Q: What does DFT-r2SCAN give for YSc4N5 in C2/m (+2% biaxial strain in the (001) plane)?
A: The lattice parameter along the a axis is 10.99 Å, the lattice parameter b is 3.310 Å, the c lattice constant is 7.961 Å, the ρ is 4.503 g cm⁻³, the mean NN distance is 2.238 Å and the minimum distance from N to its nearest neighbors is 2.183 Å.

Task: estimate the DFT-PBEsol result for Ta2O5 in Cmmm (+0.5% biaxial strain in the (001) plane).
Answer: calculated E<sub>gap</sub> 2.09 eV
When unstrained Ta2O5 (phase not stated) is measured, the band gap is 3.9 eV.

Task: estimate the DFT-PBE result for ordered Cs<sub>3</sub>P<sub>0.5</sub>As<sub>0.5</sub> in P-6m2 (remark: doubtful).
Answer: density of states N(E) averaged over approximately E<sub>F</sub> ± 0.2 eV 0.117 states/eV per atom

Q: What does DFT-PBEsol give for a 2D form of ZnCl<sub>2</sub>?
A: The conduction band minimum below the vacuum level is 3.10 eV.

Task: estimate the DFT-PBEsol result for Bi<sub>2</sub>NiAlO<sub>6</sub> in R3.
Answer: net magnetic moment μ 0.10 Bohr magnetons per atom

Task: estimate the DFT-PBE result for LaCrO3 in Pnma (spins alternating (010) planes).
Answer: calculated lowest direct band-gap energy E<sub>dir</sub> 1.004 eV
Measurements on LaCrO3 (orthorhombic, Pnma) find an optical gap of 3.4 eV (optical measurement).

Q: What does DFT-PBE give for InBN2 in P3m1 (remark: doubtful: the cell is unstable against strain in DFT)?
A: The second-order elastic constant C<sub>11</sub> is -331.0 GPa, the second-order elastic constant C<sub>12</sub> is 658.0 GPa, the second-order elastic constant C<sub>13</sub> is 99.22 GPa, the second-order elastic constant C<sub>33</sub> is 520.3 GPa and the second-order elastic constant C<sub>44</sub> is 23.08 GPa.

Q: What does MACE-MPA-0 (machine-learned potential) give for ordered ZnTe<sub>0.25</sub>Se<sub>0.75</sub> in P-43m?
A: The VRH shear modulus G is 23.65 GPa, the Young's modulus (Voigt–Reuss–Hill average) is 61.72 GPa, the second-order elastic constant C<sub>11</sub> is 72.01 GPa, the second-order elastic constant C<sub>12</sub> is 43.05 GPa, the second-order elastic constant C<sub>44</sub> is 32.86 GPa and the ν<sub>VRH</sub> is 0.305.

Task: estimate the PBE+D3(BJ) result for V<sub>2</sub>Mo<sub>2</sub>S<sub>5</sub>Se<sub>3</sub> in P3m1 (keeping the W<sub>2</sub>Mo<sub>2</sub>S<sub>5</sub>Se<sub>3</sub> lattice).
Answer: density of states N(E) averaged over approximately E<sub>F</sub> ± 0.4 eV 0.275 states/eV per atom, spin polarization near the Fermi level -11.24 % and max. atomic spin moment m<sub>s</sub> 0.767 Bohr magnetons

Q: What does DFT-r2SCAN give for ordered Zr<sub>0.2</sub>Ti<sub>0.8</sub>N in Immm?
A: The lattice parameter along the a axis is 3.049 Å, the lattice parameter b is 4.330 Å, the c lattice constant is 15.29 Å, the ρ is 5.804 g cm⁻³ and the mean NN distance is 2.126 Å.

Task: estimate the HSE06@PBE result for ordered Mg<sub>0.5</sub>Zn<sub>0.5</sub>O in Cm.
Answer: calculated lowest direct band-gap energy E<sub>dir</sub> 3.706 eV
Measurements on Mg0.5Zn0.5O (alloy, P63mc) find a band gap of 4.5 eV (film).

Q: What does DFT-r2SCAN give for YPaO<sub>4</sub> in I4<sub>1</sub>/amd ((001) in-plane biaxial strain of +3%)?
A: The lattice parameter along the a axis is 5.528 Å, the c lattice constant is 10.56 Å, the ρ is 7.902 g cm⁻³, the mean NN distance is 2.331 Å, the minimum distance from Pa to its nearest neighbors is 2.317 Å and the first-shell Pa bond distance (max.) is 2.317 Å.

Task: estimate the DFT-PBE result for Na<sub>6</sub>Cl<sub>5</sub>Br in Cmmm ((010) in-plane biaxial strain of -0.5%) (remark: without LO-TO splitting).
Answer: ω<sub>max</sub>(Γ) 198 cm-1

Q: What does DFT-PBE give for HfWTi<sub>3</sub>C<sub>5</sub> in R3m ((0001) in-plane biaxial strain of -0.5%)?
A: The density of states N(E) averaged over approximately E<sub>F</sub> ± 0.2 eV is 0.229 states/eV per atom, the strain energy is 0.983 meV/atom and the average in-plane stress (tensile positive) is -2.880 GPa.

Q: What does PBE+rVV10L give for Re<sub>3</sub>B in Cmcm (P = 12 GPa)?
A: The calculated E<sub>gap</sub> is 0.00 eV.
When Re3B (Cmcm) at ambient pressure is measured, the band gap is 0 eV (a metal, no gap).

Task: estimate the B3LYP result for CdSiN2 in P3m1 (on the lattice of ZnSiN2).
Answer: calculated E<sub>gap</sub> 1.87 eV